MACE-MPA-0 (machine-learned potential) predicts that YGaAl2O6 (space group R3) has a cell volume per atom of 10.3 Å^3/atom.
PBE gives ScAlO3 (space group R32) (-1% biaxial strain in the (0001) plane) a cell volume per atom of 10.2 Å^3/atom. In the lab, unstrained ScAlO3 (Pnma) shows a volume of 9.30 Å³/atom (293 K, diffraction).
PBE predicts that zinc-blende InSb (space group F-43m) (+1% uniaxial strain along [001]) has a cell volume per atom of 36.2 Å^3/atom. As measured, unstrained InSb (F-43m) has a volume of 34.12 Å³/atom (diffraction).
PBE gives FeCo3 (space group Pm-3m) a cell volume per atom of 11.1 Å^3/atom.
LAK gives MoNb (space group Cmmm, No. 65) a cell volume per atom of 17.6 Å^3/atom.
PBE predicts that cubic perovskite O3PbSn (space group Pm-3m, No. 221) (under 2 GPa) has a cell volume per atom of 13.9 Å^3/atom. In experiments on O3PbSn (Fd-3m) at ambient pressure, the volume is 15.39 Å³/atom (diffraction).
PBEsol gives Ge3Si7Sn4 (space group R3m, No. 160) (+1% (10-10) biaxial strain) a cell volume per atom of 24.6 Å^3/atom.
PET-MAD-S 1.6 (machine-learned potential) gives CsCu3S2 (space group P-3m1) (-4.5% uniaxial strain along [1-100]) a cell volume per atom of 26.9 Å^3/atom.
PBEsol gives wurtzite GaSb (space group P63mc) (+2.4% uniaxial strain along [11-20]) a cell volume per atom of 28.9 Å^3/atom.
PBE gives Bi2Cu3In3N2 (space group P4mm, No. 99) a cell volume per atom of 20.1 Å^3/atom.
PET-OMat-S+D3(BJ) (machine-learned potential) predicts that ordered Cd0.5Zn0.5O (space group P3m1, No. 156) has a cell volume per atom of 14.3 Å^3/atom.
PBEsol gives Li2InSn (space group Fm-3m) (at 2 GPa) a cell volume per atom of 18.2 Å^3/atom.
Stillinger-Weber (force field) predicts that ordered Cd0.5Hg0.5Te (space group P3m1, No. 156) (+2.4% axial strain in the [1-100] direction) has a cell volume per atom of 34.1 Å^3/atom.
MACE-MPA-0 (machine-learned potential) gives In3ScO6 (space group R32) a cell volume per atom of 12.9 Å^3/atom.
PBE+U gives PbHfO3 (space group P4mm) a cell volume per atom of 14.6 Å^3/atom. In the lab, PbHfO3 (Pbam) shows a volume of 13.97 Å³/atom (diffraction).
PBE gives HfO4W (space group Pc, No. 7) (-2.25% (100) biaxial strain) a cell volume per atom of 11.4 Å^3/atom.
PBEsol gives ordered Ti0.5Zr0.5O2 (space group R-3m, No. 166) a cell volume per atom of 9.9 Å^3/atom.
SevenNet-0 (machine-learned potential) predicts that GaGeSbTe4 (space group I-4m2, No. 119) has a cell volume per atom of 30.6 Å^3/atom.
MACE-MPA-0 (machine-learned potential) predicts that KO6ScSn2 (space group Pmm2, No. 25) has a cell volume per atom of 14.0 Å^3/atom.
PBEsol predicts that CoNiSi4 (space group C2/m) (-0.8% biaxial strain in the (001) plane) has a cell volume per atom of 12.5 Å^3/atom.
MACE-MPA-0 (machine-learned potential) gives AsGa3P2 (space group Cc, No. 9) a cell volume per atom of 21.7 Å^3/atom.
PET-OMat-S (machine-learned potential) gives HgCr2S4 (space group Fd-3m) (-1% uniaxial strain along [001]) a cell volume per atom of 19.7 Å^3/atom.
MACE-MPA-0 (machine-learned potential) gives BaSO4 (space group F-43m) a cell volume per atom of 16.8 Å^3/atom. Measurements on BaSO4 (Pnma) find a volume of 14.45 Å³/atom (diffraction).
GFN1-xTB (tight binding) gives Mo3NbSe8 (space group Pmm2, No. 25) (+1.5% axial strain in the [001] direction) (remark: doubtful: it relaxed to a cell whose proportions differ from the given one's by over 8%) a cell volume per atom of 19.4 Å^3/atom.
PBEsol predicts that GaO4V (space group Cmmm, No. 65) has a cell volume per atom of 9.8 Å^3/atom.
LDA gives Ir2P3RuSc3 (space group Amm2, No. 38) (-2% (010) biaxial strain) a cell volume per atom of 14.1 Å^3/atom.
LDA gives GeSiO4 (space group Cmmm) a cell volume per atom of 8.4 Å^3/atom.
PBE predicts that BrCs (space group P6_3/mmc, No. 194) has a cell volume per atom of 61.9 Å^3/atom.
SevenNet-0 (machine-learned potential) predicts that Al2As3Ga (space group P3m1, No. 156) (+1% (0001) biaxial strain) has a cell volume per atom of 23.9 Å^3/atom.
PBE predicts that GeSi2Ti3V3 (space group P-62m, No. 189) has a cell volume per atom of 14.8 Å^3/atom.
PBE predicts that Ge2Si (space group C2/m, No. 12) (under 2 GPa) has a cell volume per atom of 22.1 Å^3/atom.
MACE-MPA-0 (machine-learned potential) predicts that Mn2IrCoGe2 (space group P-6m2) (+1% biaxial strain in the (0001) plane) has a cell volume per atom of 13.8 Å^3/atom.